Compound & Symmetry & Case & Functional & Remark & Result & measured \\
\hline
ZB AsGa & - & - & vdW-DF-cx & - & shear modulus (Hill average) 41.75 GPa; Young's modulus (Hill average) 103.8 GPa; elastic constant C11 106.1 GPa; elastic constant C12 48.24 GPa; elastic constant C44 53.40 GPa & shear modulus = 46.6 GPa, Young's modulus = 118 GPa, C11 = 118.77 GPa (β-ZnS type, single crystal, 298 K), C12 = 53.8 GPa (cubic, single crystal), C44 = 59.4 GPa (zincblende, single crystal, pure) \\
AgCu$_{2}$Ni & P4mm, no. 99 & - & EAM (force field) & - & shear modulus (Hill average) 29.14 GPa; Young's modulus (Hill average) 80.49 GPa; elastic constant C11 150.1 GPa; elastic constant C12 71.74 GPa; elastic constant C13 111.9 GPa; elastic constant C33 143.0 GPa & - \\
hexagonal close-packed Sn & - & - & GFN1-xTB (tight binding) & - & shear modulus (Hill average) 57.04 GPa; Young's modulus (Hill average) 155.3 GPa; energy relative to the I4/mmm structure -61.85 meV/atom; Poisson's ratio (Hill average) 0.361; longitudinal speed of sound in a polycrystal 5.161 km/s; transverse speed of sound in a polycrystal 2.408 km/s & Sn (I41/amd): Young's modulus = 55 GPa (polycrystal, rolled), transverse speed of sound = 1.67 km/s (293 K, isotropic solid); Sn (body-centred tetragonal, I41/amd): shear modulus = 19 GPa; Sn (phase not stated): longitudinal speed of sound = 3.32 km/s (bulk (plate) velocity); Sn (tetragonal, I41/amd): Poisson's ratio = 0.33 (298 K) \\
CoCuIn$_{3}$ & P3m1, no. 156 & - & MACE-MPA-0 (machine-learned potential) & - & shear modulus (Hill average) 37.95 GPa; Young's modulus (Hill average) 99.38 GPa; elastic constant C11 128.3 GPa; elastic constant C12 68.26 GPa; elastic constant C13 52.14 GPa; elastic constant C33 184.5 GPa & - \\
Hg$_{3}$SeTe$_{2}$ & I$\bar{4}$m2, no. 119 & - & DFT-LDA & - & shear modulus (Hill average) 13.97 GPa; Young's modulus (Hill average) 38.69 GPa; elastic constant C11 81.59 GPa; elastic constant C33 63.62 GPa; elastic constant C44 20.54 GPa; transverse speed of sound in a polycrystal 1.311 km/s & - \\
CdS & P6$_{3}$mc, no. 186 & cell parameters taken from CdSe & Stillinger-Weber (force field) & - & shear modulus (Hill average) 36.07 GPa; Young's modulus (Hill average) 85.23 GPa; elastic constant C11 94.58 GPa; elastic constant C12 21.65 GPa; elastic constant C13 17.59 GPa; elastic constant C33 98.62 GPa & unstrained CdS (P63mc): Young's modulus = 45 GPa, C11 = 84.32 GPa (quoted from Bolef et al.), C13 = 51 GPa; unstrained CdS (hexagonal (6mm), P63mc): C12 = 52.1 GPa (single crystal); unstrained CdS (hexagonal, P63mc): shear modulus = 15 GPa (293 K, polycrystal average from single-crystal data), C33 = 93.8 GPa (single crystal, constant electric field) \\
Co$_{2}$Mn$_{2}$Ni$_{3}$Pd & Pmm2, no. 25 & - & PET-OMat-S (machine-learned potential) & - & shear modulus (Hill average) 71.67 GPa; Young's modulus (Hill average) 186.9 GPa; Poisson's ratio (Hill average) 0.304; longitudinal speed of sound in a polycrystal 5.349 km/s; transverse speed of sound in a polycrystal 2.839 km/s; elastic Debye temperature 413.6 K & - \\
Cu2SnAg & P-6m2 & - & PET-OMat-S (machine-learned potential) & - & shear modulus (Hill average) 13.67 GPa; Young's modulus (Hill average) 38.81 GPa; elastic constant C11 90.88 GPa; elastic constant C12 80.84 GPa; elastic constant C13 66.18 GPa; elastic constant C33 121.4 GPa & - \\
SrSnNCl & R3m & - & PET-MAD-S 1.6 (machine-learned potential) & - & shear modulus (Hill average) 6.39 GPa; Young's modulus (Hill average) 17.62 GPa; elastic constant C11 57.66 GPa; elastic constant C12 50.61 GPa; elastic constant C13 6.93 GPa; elastic constant C33 22.48 GPa & - \\
PdNi3Si4 & Amm2 & - & MACE-MPA-0 (machine-learned potential) & - & shear modulus (Hill average) 62.25 GPa; Young's modulus (Hill average) 166.0 GPa & - \\
PtIr3GeSi3 & Pm & - & PET-OMat-S (machine-learned potential) & - & shear modulus (Hill average) 80.46 GPa; Young's modulus (Hill average) 211.8 GPa & - \\
cubic double perovskite Ba$_{2}$BiO$_{6}$Y & - & - & PET-OMAD-S (machine-learned potential) & - & shear modulus (Hill average) 69.06 GPa; Young's modulus (Hill average) 174.2 GPa; elastic constant C11 244.5 GPa; elastic constant C12 60.37 GPa; elastic constant C44 56.88 GPa; Poisson's ratio (Hill average) 0.262 & - \\
CsCl-type RuSi & - & cell parameters taken from AlRu & rev-vdW-DF2 & - & shear modulus (Hill average) 75.24 GPa; Young's modulus (Hill average) 199.3 GPa; elastic constant C11 402.0 GPa; elastic constant C12 83.18 GPa; elastic constant C44 43.10 GPa & - \\
AlN$_{3}$Sc$_{2}$ & P$\bar{3}$m1, no. 164 & - & SevenNet-l3i5 (machine-learned potential) & - & shear modulus (Hill average) 104.3 GPa; Young's modulus (Hill average) 267.5 GPa; elastic constant C11 369.9 GPa; elastic constant C12 144.2 GPa; elastic constant C13 92.88 GPa; elastic constant C33 436.8 GPa & - \\
LiO$_{2}$Sc & Pnma, no. 62 & - & SevenNet-0 (machine-learned potential) & - & shear modulus (Hill average) 40.31 GPa; Young's modulus (Hill average) 104.9 GPa; Poisson's ratio (Hill average) 0.301; longitudinal speed of sound in a polycrystal 6.989 km/s; transverse speed of sound in a polycrystal 3.731 km/s; elastic Debye temperature 541.6 K & - \\
ordered Ta$_{0.4}$Nb$_{0.6}$P & R$\bar{3}$m, no. 166 & - & PET-MAD-S 1.6 (machine-learned potential) & - & shear modulus (Hill average) 56.35 GPa; Young's modulus (Hill average) 150.6 GPa; elastic constant C11 225.5 GPa; elastic constant C12 110.4 GPa; elastic constant C13 124.7 GPa; elastic constant C33 211.5 GPa & - \\
Si$_{2}$VZr & R$\bar{3}$m, no. 166 & - & PET-MAD-S 1.6 (machine-learned potential) & doubtful: it relaxed to a cell whose proportions differ from the given one's by over 8% & shear modulus (Hill average) 81.21 GPa; Young's modulus (Hill average) 202.4 GPa; elastic constant C11 245.4 GPa; elastic constant C12 63.37 GPa; elastic constant C13 100.1 GPa; elastic constant C33 180.8 GPa & - \\
AlFeMnPt & F$\bar{4}$3m, no. 216 & - & MACE-MPA-0 (machine-learned potential) & - & shear modulus (Hill average) 63.97 GPa; Young's modulus (Hill average) 171.7 GPa; elastic constant C11 212.5 GPa; elastic constant C12 166.0 GPa; elastic constant C44 122.4 GPa; Poisson's ratio (Hill average) 0.342 & - \\
BGa$_{2}$N$_{3}$ & R3, no. 146 & - & PET-MAD-S 1.6 (machine-learned potential) & - & shear modulus (Hill average) 138.2 GPa; Young's modulus (Hill average) 347.3 GPa; elastic constant C11 421.7 GPa; elastic constant C12 156.2 GPa; elastic constant C13 108.1 GPa; elastic constant C33 555.5 GPa & - \\
InP$_{4}$Sc$_{2}$Y & I4/mmm, no. 139 & - & PET-MAD-S 1.6 (machine-learned potential) & - & shear modulus (Hill average) 48.23 GPa; Young's modulus (Hill average) 122.9 GPa; elastic constant C11 199.7 GPa; elastic constant C12 35.50 GPa; elastic constant C13 42.30 GPa; elastic constant C33 178.7 GPa & - \\
Ag$_{2}$BaSe$_{2}$ & I4/mmm, no. 139 & - & DFT-LDA & - & shear modulus (Hill average) 25.50 GPa; Young's modulus (Hill average) 67.76 GPa; elastic constant C11 104.0 GPa; elastic constant C12 43.40 GPa; elastic constant C13 48.33 GPa & - \\
Co$_{2}$GaSn & P4/mmm, no. 123 & - & SevenNet-l3i5 (machine-learned potential) & doubtful: it relaxed to a cell whose proportions differ from the given one's by over 8% & shear modulus (Hill average) 39.16 GPa; Young's modulus (Hill average) 107.2 GPa; elastic constant C11 202.9 GPa; elastic constant C12 108.5 GPa; elastic constant C13 103.5 GPa; elastic constant C33 182.8 GPa & - \\
Mg6As2BiSb & Aem2 & - & SevenNet-l3i5 (machine-learned potential) & - & shear modulus (Hill average) 17.37 GPa; Young's modulus (Hill average) 45.28 GPa; highest zone-centre vibration of the computed cell 271.8 cm⁻¹; energy relative to the Fmm2 order -6.358 meV/atom & - \\
Sr2ZrTiO6 & P4/mmm & - & MACE-MPA-0 (machine-learned potential) & - & shear modulus (Hill average) 94.12 GPa; Young's modulus (Hill average) 236.2 GPa; elastic constant C11 286.9 GPa; elastic constant C12 112.0 GPa; elastic constant C13 85.93 GPa; elastic constant C33 304.6 GPa & - \\
Ge$_{2}$Te$_{5}$V$_{2}$ & P$\bar{3}$m1, no. 164 & - & PET-OMat-S (machine-learned potential) & - & shear modulus (Hill average) 14.79 GPa; Young's modulus (Hill average) 37.34 GPa; elastic constant C11 45.48 GPa; elastic constant C12 14.86 GPa; elastic constant C13 17.70 GPa; elastic constant C33 44.26 GPa & - \\
AlIn$_{2}$N$_{4}$Sc & P3m1, no. 156 & - & PET-MAD-S 1.6 (machine-learned potential) & - & shear modulus (Hill average) 60.51 GPa; Young's modulus (Hill average) 160.2 GPa; elastic constant C11 236.8 GPa; elastic constant C12 110.6 GPa; elastic constant C13 106.7 GPa; elastic constant C33 243.9 GPa & - \\
Al2MoO6 & P42/mnm & - & CHGNet 0.3.0 (machine-learned potential) & - & shear modulus (Hill average) 86.99 GPa; Young's modulus (Hill average) 224.7 GPa; elastic constant C11 231.6 GPa; elastic constant C12 142.4 GPa; elastic constant C13 132.1 GPa; elastic constant C33 367.6 GPa & - \\
Li$_{2}$O$_{6}$WZr & R3, no. 146 & - & PET-OMat-S (machine-learned potential) & - & shear modulus (Hill average) 81.29 GPa; Young's modulus (Hill average) 199.8 GPa; elastic constant C11 219.3 GPa; elastic constant C12 54.00 GPa; elastic constant C13 82.51 GPa; elastic constant C33 234.6 GPa & - \\
AsLiO$_{3}$ & R$\bar{3}$c, no. 167 & - & DFT-LDA & - & shear modulus (Hill average) 33.35 GPa; Young's modulus (Hill average) 84.20 GPa; elastic constant C11 139.9 GPa; elastic constant C12 52.94 GPa; elastic constant C13 16.99 GPa & - \\
Cd$_{2}$Se$_{3}$Sn & P$\bar{3}$m1, no. 164 & - & SevenNet-0 (machine-learned potential) & - & shear modulus (Hill average) 21.87 GPa; Young's modulus (Hill average) 58.18 GPa; elastic constant C11 82.75 GPa; elastic constant C12 44.12 GPa; elastic constant C13 43.90 GPa; elastic constant C33 84.86 GPa & - \\
LaLuO$_{6}$Y$_{2}$ & Pm, no. 6 & - & MACE-MPA-0+D3(BJ) (machine-learned potential) & - & shear modulus (Hill average) 46.78 GPa; Young's modulus (Hill average) 125.9 GPa & - \\
Hg$_{4}$S$_{2}$SeTe & Cm, no. 8 & - & revPBE & - & shear modulus (Hill average) 13.34 GPa; Young's modulus (Hill average) 36.24 GPa; transverse speed of sound in a polycrystal 1.369 km/s; elastic Debye temperature 145.6 K & - \\